1. triclinic WCuO₄: r²SCAN+rVV10 maximum atomic magnetic moment μ_max 0.68 μ_B, magnetic polarization J 0.00 T [measured: ordered moment = 0.67 μB (for Cu)]
2. Y-Mn-Ga compound YMnGa (P4/nmm, tetragonal): r2SCAN maximum atomic magnetic moment μ_max 3.85 μ_B, magnetic polarization J 0.00 T, absolute value of the spin polarization at EF 0.0 %, energy change from FM to the most stable non-FM ordering -210.5 meV per magnetic atom
3. lithium chromium vanadium oxide (Li₂CrV₃O₈) (C2/m, monoclinic): r²SCAN+U maximum atomic magnetic moment μ_max 2.39 μ_B, magnetic polarization J 0.08 T, energy change from FM to the most stable non-FM ordering -17 meV per magnetic atom
4. monoclinic Co₃Se₄: PBE maximum atomic magnetic moment μ_max 0.89 μ_B, magnetic polarization J 0.13 T, absolute value of the spin polarization at EF 24 %, energy change from FM to the most stable non-FM ordering -1 meV per magnetic atom
5. strontium manganese antimonide (SrMnSb₂) (Imm2, orthorhombic): r²SCAN+rVV10 maximum atomic magnetic moment μ_max 4.14 μ_B, magnetic polarization J 0.00 T, energy change from FM to the most stable non-FM ordering -323.4 meV per magnetic atom [measured: SrMnSb2 (orthorhombic Pnma): ordered moment = 4 μB (single crystal, for Mn, 80 K, single-crystal neutron diffraction)]
6. NiLiSbO₄ (Imma, orthorhombic): r2SCAN maximum atomic magnetic moment μ_max 1.64 μ_B, magnetic polarization J 0.00 T, energy change from FM to the most stable non-FM ordering -8 meV per magnetic atom
7. uranium platinum silicide (UPt₂Si₂) (P4/nmm, tetragonal): r2SCAN maximum atomic magnetic moment μ_max 2.45 μ_B, magnetic polarization J 0.00 T, absolute value of the spin polarization at EF 0.0 %, energy change from FM to the most stable non-FM ordering -83 meV per magnetic atom [measured: ordered moment = 1.67 μB (for U)]
8. lanthanum magnesium rhenium oxide (La₂MgReO₆) (P2₁/c, monoclinic): r2SCAN maximum atomic magnetic moment μ_max 1.39 μ_B, magnetic polarization J 0.00 T, energy change from FM to the most stable non-FM ordering -15 meV per magnetic atom
9. yttrium chromium silicide (YCr₂Si₂) (I4/mmm, tetragonal): r2SCAN maximum atomic magnetic moment μ_max 2.89 μ_B, magnetic polarization J 0.00 T, absolute value of the spin polarization at EF 0.0 %, energy change from FM to the most stable non-FM ordering -331 meV per magnetic atom
10. Mn₉Ba₃Sb₂As₆ (I-4m2, tetragonal): r²SCAN+rVV10 maximum atomic magnetic moment μ_max 4.29 μ_B, magnetic polarization J 0.12 T, energy change from FM to the most stable non-FM ordering -372 meV per magnetic atom
11. strontium cobalt nitride (SrCoN) (Pbcm, orthorhombic): r2SCAN maximum atomic magnetic moment μ_max 1.41 μ_B, magnetic polarization J 0.00 T, energy change from FM to the most stable non-FM ordering -173 meV per magnetic atom
12. beryllium manganese aluminum oxide (BeMnAlO₄) (Imma, orthorhombic): r²SCAN+U maximum atomic magnetic moment μ_max 3.29 μ_B, magnetic polarization J 0.00 T, energy change from FM to the most stable non-FM ordering -67 meV per magnetic atom
13. MgV(OH)6 (R3): r²SCAN+U+rVV10 maximum atomic magnetic moment μ_max 0.83 μ_B, magnetic polarization J 0.11 T, energy change from FM to the most stable non-FM ordering 1 meV per magnetic atom
14. Rb2PdCl4 (I4/mmm): r²SCAN+rVV10 maximum atomic magnetic moment μ_max 0.12 μ_B, magnetic polarization J 0.01 T, absolute value of the spin polarization at EF 11 %
15. LiMnO₆P (P4₂/m, tetragonal): r²SCAN+U maximum atomic magnetic moment μ_max 2.67 μ_B, magnetic polarization J 0.00 T, energy change from FM to the most stable non-FM ordering -19 meV per magnetic atom
16. CrCs₅P₂H₂ (P4₂/m, tetragonal): r²SCAN+rVV10 maximum atomic magnetic moment μ_max 2.57 μ_B, magnetic polarization J 0.10 T, absolute value of the spin polarization at EF 100 %, energy change from FM to the most stable non-FM ordering 6 meV per magnetic atom
17. TiFe6Al6 (P6/mmm): r2SCAN maximum atomic magnetic moment μ_max 2.19 μ_B, magnetic polarization J 0.78 T, absolute value of the spin polarization at EF 16 %, energy change from FM to the most stable non-FM ordering 14 meV per magnetic atom
18. MnCuP (Fddd): r²SCAN+rVV10 maximum atomic magnetic moment μ_max 3.54 μ_B, magnetic polarization J 0.00 T, energy change from FM to the most stable non-FM ordering -355 meV per magnetic atom
19. Tl₃Mn₃O₉B₂ (P321, trigonal): r2SCAN maximum atomic magnetic moment μ_max 3.14 μ_B, magnetic polarization J 0.20 T, energy change from FM to the most stable non-FM ordering -66 meV per magnetic atom
20. Ni2VSi (I4/mmm): r2SCAN maximum atomic magnetic moment μ_max 1.05 μ_B, magnetic polarization J 0.00 T, absolute value of the spin polarization at EF 0.0 %, energy change from FM to the most stable non-FM ordering -25.7 meV per magnetic atom
21. Ra₂N₄C (C2/m, monoclinic): r2SCAN (remark: the magnetic order is undecided) maximum atomic magnetic moment μ_max 0.06 μ_B, magnetic polarization J 0.03 T, absolute value of the spin polarization at EF 20 %, energy change from FM to the most stable non-FM ordering 1 meV per magnetic atom
22. BaNdV2O6 (P4/mmm): PBE (remark: 4f moments left out) maximum atomic magnetic moment μ_max 0.98 μ_B, magnetic polarization J 0.00 T, absolute value of the spin polarization at EF 0.0 %, energy change from FM to the most stable non-FM ordering -67 meV per magnetic atom
23. lithium manganese aluminum fluoride (LiMnAlF₆) (R3, rhombohedral): PBE maximum atomic magnetic moment μ_max 4.15 μ_B, magnetic polarization J 0.00 T, energy change from FM to the most stable non-FM ordering -25 meV per magnetic atom
24. FeMn₂AsO₆ (R3, rhombohedral): PBE0 maximum atomic magnetic moment μ_max 4.16 μ_B, magnetic polarization J 0.55 T, energy change from FM to the most stable non-FM ordering -89 meV per magnetic atom